[PET-OMAD-S (machine-learned potential)] LaAg4In (Cmmm): lowest zone-center optical phonon frequency (negative if imaginary) = -36.76 1/cm
[revTPSS] Zr2S3Te (P3m1): DOS within ~0.2 eV of EF = 0.242 states/eV per atom
[MS1] Cs3RbI4 (Cmmm): CBM effective mass = 0.38 m_e
[PET-OMAD-S (machine-learned potential)] HfNH (F-43m): modulus of rigidity (Hill average) = 120.4 GPa, VRH Young's modulus = 298.9 GPa, C11 = 376.5 GPa, C12 = 100.6 GPa, C44 = 109.9 GPa, ν (Hill average) = 0.241
[PET-OMAD-S (machine-learned potential)] Mo2ZnC (P-6m2): C44 = 104.2 GPa, ν (Hill average) = 0.292, vL (polycrystal) = 6.137 km s⁻¹, transverse elastic wave velocity in the polycrystal = 3.327 km s⁻¹, Debye temperature from elastic wave velocities = 473.8 K
[HSEsol] PtAg3 (Pm-3m), +1% uniaxial strain parallel to [111]: lowest zone-center optical phonon frequency (negative if imaginary) = 116.1 1/cm
[PBEsol] CsRbYInO4 (P2/m): static relative permittivity = 15.9
[r2SCAN] AlIn3P4 (P-43m), -3% uniaxial strain parallel to [111]: unit-cell edge length a = 5.764 Å, density = 4.299 g/cc, average nearest-neighbor distance = 2.430 Å, shortest center-to-vertex distance in the In coordination polyhedron = 2.519 Å, longest In–neighbour distance in the first coordination sphere = 2.544 Å, mean lateral strain ε_lat = 0.706 %
[SevenNet-l3i5 (machine-learned potential)] Ru3Ga (Fm-3m): heat of formation = 0.07 eV per atom
[PET-OMAD-S (machine-learned potential)] Ag2AlBTe4 (I-4): heat of formation = -0.02 eV per atom
[PET-OMAD-S (machine-learned potential)] SrMgIn2Al (I-4m2): C44 = 27.91 GPa, ν (Hill average) = 0.259, vL (polycrystal) = 3.915 km s⁻¹, transverse elastic wave velocity in the polycrystal = 2.232 km s⁻¹, Debye temperature from elastic wave velocities = 250.3 K
[AM05] TiTaWRu (P4mm): heat of formation = -0.32 eV per atom
[rVV10] WMoSe4 (Cm), P = 2 GPa (remark: without LO-TO splitting): maximum zone-center phonon frequency (no LO-TO splitting) = 321 1/cm
[HSE06] Ga2B2As2PSb (P2): calculated lowest direct bandgap = 0.501 eV, mh* (harmonic average over directions) = 0.209 m_e
[r2SCAN] lutetium stannate (C2/m): density = 6.820 g/cc, average nearest-neighbor distance = 1.992 Å, unit-cell edge length a = 6.743 Å, b-axis length = 9.495 Å, c lattice constant = 5.424 Å, interaxial angle β in the conventional cell = 101.3 deg
[SevenNet-l3i5 (machine-learned potential)] ScCoC2 (Amm2): modulus of rigidity (Hill average) = 64.84 GPa, VRH Young's modulus = 170.2 GPa, ν (Hill average) = 0.313, vL (polycrystal) = 6.903 km s⁻¹, transverse elastic wave velocity in the polycrystal = 3.604 km s⁻¹, Debye temperature from elastic wave velocities = 545.9 K
[r2SCAN] HfNb2TaC4 (Pmmm), at the lattice parameters of TiNb2TaC4: intrinsic resistivity at 300 K = 20.1 μΩ-cm
[r2SCAN] Sr2FeCuO6 (R-3), on the lattice of Sr2FeAuO6: net magnetic moment μ = 0.50 μ_B/atom
[r2SCAN] wurtzite cadmium telluride, +1% uniaxial strain parallel to [0001]: calculated energy band gap = 1.17 eV; vs measured: CdTe (P63mc): band gap 1.47 eV (film, UV-Vis absorption)
[PBEsol] La2Rh3Ge (R-3m): bulk modulus = 137 GPa
[HSE12s] IrCuAl2 (P63mc): volume = 14.6 Å^3/atom
[MS1] ZrRu3B (Pm-3m): volume = 13.8 Å^3/atom
[r2SCAN] BaAg2SnS2Se2 (C2), +2% biaxial strain in the (001) plane, other dimensions held (remark: without LO-TO splitting): maximum zone-center phonon frequency (no LO-TO splitting) = 333 1/cm
[r²SCAN-L] MgZn3Se4 (P-43m): calculated lowest direct bandgap = 1.895 eV
[PBEsol] MgZnTe2 (P-4m2), -1.2% uniaxial strain parallel to [001]: strain energy Es = 0.477 meV atom⁻¹, stress along the uniaxial loading direction (positive for tension) = -0.379 GPa
[optB88-vdW] NbSi2C3 (I-4m2): DOS within ~0.2 eV of EF = 0.551 states/eV per atom
[TM] B2 iron monosilicide, P = 12 GPa: volume = 9.8 Å^3/atom
[PET-MAD-S 1.6 (machine-learned potential)] zinc-blende ZnS (F-43m): volume = 19.6 Å^3/atom; vs measured: volume 19.09 Å³/atom (diffraction)
[MACE-MPA-0 (machine-learned potential)] AgBPbO4 (I-4): modulus of rigidity (Hill average) = 13.91 GPa, VRH Young's modulus = 39.14 GPa, C11 = 116.6 GPa, C12 = 83.86 GPa, C13 = 65.69 GPa, C33 = 60.43 GPa
[vdW-DF2] Sc2Ag2C (R-3m): calculated energy band gap = 0.00 eV
[OFR2] NbPt (Amm2): calculated energy band gap = 0.00 eV; vs measured: NbPt (phase not stated): band gap 0 eV (a metal, no gap)
[PBEsol] La3Bi6SbAs2 (C2/m), (010) biaxial strain, ε = -1%: lowest zone-center optical phonon frequency (negative if imaginary) = 26.16 1/cm